Computed values

| Formula | Symmetry | System | Theory | Remark | Result | measured |
|---|---|---|---|---|---|---|
| rhombohedral FeVO3 | R3c | - | PBEsol | doubtful | volume per atom 9.7 Å3/atom | - |
| CuPt-ordered InGaAs2 | R3m | (11-20) surface, 8.3 Å film | PBEsol | - | ionisation energy 4.98 eV | - |
| tetragonal InGaBi2 | P-4m2 | tin-on-gallium substitution (SnGa), 12.5% Sn substitution | LDA | - | cell parameter a 4.775 Å; unit-cell edge length c 4.750 Å; mean distance between the dopant and its 8 nearest neighbours 3.258 Å; volume change per atom 1.124 % | - |
| TaWS3Te | P3m1 | N substituting for S (site 3 of 3), 16.7% N | SCAN | - | N(E) within ~0.4 eV of EF 0.293 states/eV per atom | - |
| orthorhombic PdAuSn8 | C222 | - | LDA | - | N(E) within ~0.2 eV of EF 0.383 states/eV per atom | - |
| ZrSSe | P3m1 | neutral S-on-Se antisite, 27-atom cell, from the pure elements | LDA | doubtful: it includes the strain energy of another functional's geometry | E_f -0.48 eV | - |
| CdZn5O6 | P3m1 | neutral O vacancy (site 1 of 6), 36-atom cell, from the pure elements | PBE | doubtful | E_f 3.27 eV | - |
| m-hafnium oxide | - | (010) surface, 10.3-Å-thick slab | PBEsol | - | ionisation energy 3.66 eV | - |
| tetragonal Mg2CdZnO4 | P4/mmm | phosphorus-on-oxygen substitution (PO) (next to 2 Cd and 4 Mg), substituted fraction x = 1/16 | r2SCAN | doubtful | M_tot per cell 0.259 Bohr magnetons; largest local magnetic moment (spin contribution) 0.057 Bohr magnetons | - |
| beta-germanium nitride | P63/m | (0001) surface, 4.6-Å-thick slab | PBE+D3(BJ) | - | ionisation energy 6.06 eV | - |
| orthorhombic antimony selenide | Pnma | freestanding sheet, 2L | LDA | - | electron affinity χ 4.55 eV | Sb2Se3 (Pnma): electron affinity = 4.15 eV |
| orthorhombic Ga4PAs3 | Pmm2 | neutral gallium self-interstitial (Ga_i), 32-atom cell, μi = μi(pure element) | PBE | doubtful: it includes the strain energy of another functional's geometry | E_f 3.37 eV | - |
| Zr3TeS2 | R32 | - | LDA | doubtful: it includes the strain energy of another functional's geometry | enthalpy of mixing ΔH_mix from the P-6m2 end members ZrTe and ZrS 137.3 meV per atom | - |
| cubic palladium diselenide | Pa-3 | (001) surface, 6.2-Å-thick slab | r2SCAN | - | surface energy per unit area 0.23 J m-2 | - |
| trigonal GaAlAsSb | P3m1 | (11-20) surface, 6.3-Å-thick slab | WC | - | ionisation energy 4.95 eV | - |
| monoclinic SnGeSiN4 | Pm | neutral vacant tin site (VSn) (site 1 of 2), simulation box of 28 atoms | LAK | - | M_tot per cell 4 Bohr magnetons; largest local magnetic moment (spin contribution) 0.622 Bohr magnetons | - |
| hexagonal VNbC2 | P-6m2 | neutral vacant niobium site (Va_Nb), simulation box of 36 atoms | PBEsol | doubtful | M_tot per cell 0.029 Bohr magnetons; spin polarisation in the vicinity of the Fermi level 1.36 % | - |
| hexagonal Au2InGa2 | P63/mmc | cadmium-on-indium substitution (CdIn), substituted fraction x = 1/6 | PBE | - | N(E) within ~0.4 eV of EF 0.369 states/eV per atom | - |
| Cd5S3Se2 | Cm | (010) surface, 6.4 Å film | PBE | - | nearest-neighbor distance averaged over all atoms 2.534 Å; film thickness t from the outermost nuclear positions 4.715 Å; shortest interatomic distance d_min 2.482 Å | - |
| PbCl2-type calcium fluoride | - | neutral vacant fluorine site (VF) (3-fold site), F-rich limit, 24-atom supercell | SevenNet-0 (machine-learned potential) | - | E_f 6.52 eV | - |
| monoclinic TaNbAl6 | C2/m | (010) surface, 9.6-Å-thick slab | PBEsol | - | N(E) within ~0.2 eV of EF 0.443 states/eV per atom | - |
| cubic Laves phase SrPd2 | Fd-3m | - | r2SCAN | - | formation energy -0.67 eV per atom | - |
| cubic potassium | Im-3m | - | PBE | doubtful | cell parameter a 5.281 Å; nearest-neighbor distance averaged over all atoms 4.573 Å; average distance between K and its 8 nearest neighbours 4.573 Å | a = 5.344 Å (bcc, 298 K) |
| cubic nickel disilicide | Fm-3m | (111) surface, 15.5-Å-thick slab | PW91 | doubtful: it includes the strain energy of another functional's geometry | surface energy per unit area 0.94 J m-2 | - |
| trigonal Mg6SeTe5 | P-3m1 | (10-10) surface, 10.7-Å-thick slab | revPBE | - | electron affinity χ 4.45 eV | - |
| trigonal GaAlInP3 | P3m1 | (11-20) surface, 4.0-Å-thick slab | PBEsol | - | ionisation energy 5.69 eV | - |
| VCrO2Cl2 | Pmm2 | sheet, 2 layers | rev-vdW-DF2 | - | nearest-neighbor distance averaged over all atoms 2.089 Å; vertical distance between the top and bottom atoms 12.90 Å; average interlayer spacing 7.780 Å | - |
| monoclinic NbVO5 | Cm | (010) surface, 3.7-Å-thick slab | PBEsol | - | ionisation energy 6.86 eV | - |
| monoclinic PbGe3STe2Se | Pm | - | GLLB-SC | doubtful | electron band mass 0.30 m0 | - |
| hexagonal ThRhAl | P-62m | - | r2SCAN | - | cell parameter a 7.163 Å; unit-cell edge length c 4.158 Å | a = 7.183, c = 4.12 Å |
| wurtzite ZnO | P63mc | (10-10) surface, 11.2 Å film | HSE06@PBE | - | electron affinity χ 4.69 eV | electron affinity = 4.6 eV ((10-10) face) |
| orthorhombic PtCuSn2 | Pnnm | - | PBE | - | N(E) within ~0.2 eV of EF 0.382 states/eV per atom | - |